When CoCuGeSi (space group Pmc21) (+1.2% uniaxial strain along [010]) is calculated with PET-OMat-S (machine-learned potential), the E_strained − E_unstrained is 0.549 meV/atom and the uniaxial tensile stress (negative in compression) is 1.110 GPa.
When TaW2N3 (space group P-6m2) (+1% biaxial strain in the (0001) plane) is calculated with GGA-PBEsol, the N(E) within ~0.2 eV of EF is 0.426 states/eV per atom.
When lithium indium telluride (space group R3m, no. 160) (under biaxial strain of +1% in the (0001) plane) is calculated with PET-OMat-S+D3(BJ) (machine-learned potential), the E_strained − E_unstrained is 1.134 meV/atom and the average in-plane stress (σxx + σyy)/2 (tensile > 0) is 0.567 GPa.
We ran GGA-PBEsol on InGaAlP3 (space group P3m1, no. 156) (under biaxial strain of +3% in the (0001) plane) (remark: doubtful) and found that its εs is 13.5.
We ran GGA-PBEsol on VWC2 (space group Pmm2, no. 25) (under biaxial strain of -3% in the (001) plane) and found that its N(E) within ~0.2 eV of EF is 0.644 states/eV per atom, its mean Fermi velocity ⟨vF⟩ is 3.240 10⁵ m/s, its E_strained − E_unstrained is 42.93 meV/atom and its average in-plane stress (σxx + σyy)/2 (tensile > 0) is -25.10 GPa.
When magnesium diselenite (space group C2/c, no. 15) (+2.4% uniaxial strain parallel to [001]) is calculated with LDA, the computed lowest direct bandgap is 3.267 eV.
When lead selenide (space group Cmcm, no. 63) is calculated with GFN1-xTB (tight binding) (remark: doubtful: it relaxed to a cell whose proportions differ from the given one's by over 8%), the mean atomic volume is 26.0 Å^3/atom. When PbSe (Fm-3m) is measured, the volume is 28.67 Å³/atom (298 K, diffraction).
When BaAl4 (space group I4/mmm, no. 139) (at 6 GPa) is calculated with GGA-PBEsol (remark: without LO-TO splitting), the top zone-centre optical mode is 387 cm⁻¹.